Computed values

PBEsol run on ordered GaP0.5As0.5 (P3m1), under biaxial strain of +3% in the (0001) plane finished: calculated smallest valence-to-conduction band gap at the same k-point = 0.505 eV [measured: GaP0.5As0.5 (alloy, F-43m): smallest direct gap = 2.04 eV (polycrystal, 1e+17 carriers per cm³, 300 K, electroreflectance)]
HSE06 run on Y3Sc2InN6 (P3m1), under biaxial strain of +1% in the (0001) plane finished: calculated smallest valence-to-conduction band gap at the same k-point = 2.150 eV
LDA run on ordered Ge0.5Sn0.25Si0.25O2 (P1) finished: calculated smallest valence-to-conduction band gap at the same k-point = 3.359 eV
HSE06@PBE run on cubic CsPbF3, under biaxial strain of +0.75% in the (001) plane finished: calculated smallest valence-to-conduction band gap at the same k-point = 4.007 eV
PBE run on CaPbF4 (R-3m), biaxially strained by +2% in the (0001) plane, cell otherwise fixed finished: calculated smallest valence-to-conduction band gap at the same k-point = 4.975 eV
GW (G₀W₀@PBE) run on ordered GeS0.5Se0.5 (Pmn2_1) finished: calculated smallest valence-to-conduction band gap at the same k-point = 1.427 eV [measured: GeS0.5Se0.5 (alloy, Pnma): smallest direct gap = 1.38 eV (polarised absorption and photoreflectance)]
GW (G₀W₀@LDA) run on ordered AlP0.5As0.5 (P3m1), under biaxial strain of +2.4% in the (0001) plane finished: calculated smallest valence-to-conduction band gap at the same k-point = 1.949 eV
HSE06@PBE run on ordered CdS0.25Se0.75 (Cm) finished: calculated smallest valence-to-conduction band gap at the same k-point = 1.536 eV
HSE06 run on ordered Sn0.5Ge0.5O (Cmc2_1) finished: calculated smallest valence-to-conduction band gap at the same k-point = 2.980 eV
HSE06 run on zircon-type ScPO4 (I41/amd), -0.75% uniaxial strain along [110] finished: calculated smallest valence-to-conduction band gap at the same k-point = 7.146 eV
HSE06+D3(BJ) run on MgSn5O6 (Cm), +2.4% uniaxial strain parallel to [010] finished: calculated smallest valence-to-conduction band gap at the same k-point = 2.446 eV
PBE0@PBE run on gamma-Si3N4 (Fd-3m) finished: calculated smallest valence-to-conduction band gap at the same k-point = 5.445 eV [measured: band gap = 4.8 eV (c (cubic))]
HSE06 run on Ba2TiSnO6 (Pmm2), at the lattice parameters of Pb2TiSnO6 finished: calculated smallest valence-to-conduction band gap at the same k-point = 4.387 eV
HSE06@PBE run on γ-P3N5 finished: calculated smallest valence-to-conduction band gap at the same k-point = 4.864 eV
HSEsol run on PbCaTi2O6 (Cmcm) finished: calculated smallest valence-to-conduction band gap at the same k-point = 2.221 eV
r2SCAN run on GeS, isolated sheet, ε_biax = -0.5% in plane finished: calculated smallest valence-to-conduction band gap at the same k-point = 2.109 eV
TPSS run on TaVO5 (I4mm), under 6 GPa finished: calculated smallest valence-to-conduction band gap at the same k-point = 0.302 eV
HSE06@PBE run on ordered AlTa0.5Nb0.5O4 (Pnc2) finished: calculated smallest valence-to-conduction band gap at the same k-point = 5.022 eV
GW (G₀W₀@PBE) run on BiTaO4 (Cmmm) finished: calculated smallest valence-to-conduction band gap at the same k-point = 2.561 eV [measured: BiTaO4 (P-1): band gap = 2.77 eV (powder, UV-visible diffuse reflectance)]
PBEsol run on MoS3, isolated sheet finished: calculated smallest valence-to-conduction band gap at the same k-point = 0.759 eV
PBE0@PBE run on BaAl2SnO6 (I-42m) finished: calculated smallest valence-to-conduction band gap at the same k-point = 3.046 eV
optB88-vdW run on α-Hg2MoO4, +0.8% uniaxial strain parallel to [001] finished: calculated smallest valence-to-conduction band gap at the same k-point = 1.701 eV
LDA run on GaPO4 (I-4) finished: calculated smallest valence-to-conduction band gap at the same k-point = 5.091 eV [measured: GaPO4 (P3121): band gap = 7.1 eV]
AM05 run on Ga5ScN6 (Cm) finished: calculated smallest valence-to-conduction band gap at the same k-point = 2.159 eV
WC run on Al2PSb (R3m), -0.5% biaxial strain in the (10-10) plane finished: calculated smallest valence-to-conduction band gap at the same k-point = 0.306 eV
PBE+D4 run on Ga2PSb (P-4m2) finished: calculated smallest valence-to-conduction band gap at the same k-point = 0.147 eV
PBEsol run on Ti3Si3N8 (Pm) finished: calculated smallest valence-to-conduction band gap at the same k-point = 1.846 eV
B3PW91 run on 2H-MoTe2 (P6_3/mmc), under 1 GPa finished: calculated smallest valence-to-conduction band gap at the same k-point = 2.012 eV [measured: MoTe2 (P63/mmc) at ambient pressure: smallest direct gap = 1.06 eV (spectroscopic ellipsometry)]
LDA run on NaZnP (P4/nmm), +3% [001] uniaxial strain, lateral dimensions fixed finished: calculated smallest valence-to-conduction band gap at the same k-point = 0.775 eV
GLLB-SC run on ordered In0.5Ga1.5O3 (R3), under biaxial strain of +3% in the (0001) plane finished: calculated smallest valence-to-conduction band gap at the same k-point = 4.002 eV [measured: In0.5Ga1.5O3 (alloy, monoclinic beta-Ga2O3 type (dominant), C2/m): band gap = 4.55 eV (film)]
r2SCAN+D3(BJ) run on β-Li3N (P6_3/mmc), under biaxial strain of +0.75% in the (10-10) plane finished: calculated smallest valence-to-conduction band gap at the same k-point = 2.774 eV
HSE06@PBE run on GeSe, isolated sheet, uniaxial strain of +0.8% in the sheet plane, transverse to the shortest primitive vector finished: calculated smallest valence-to-conduction band gap at the same k-point = 3.156 eV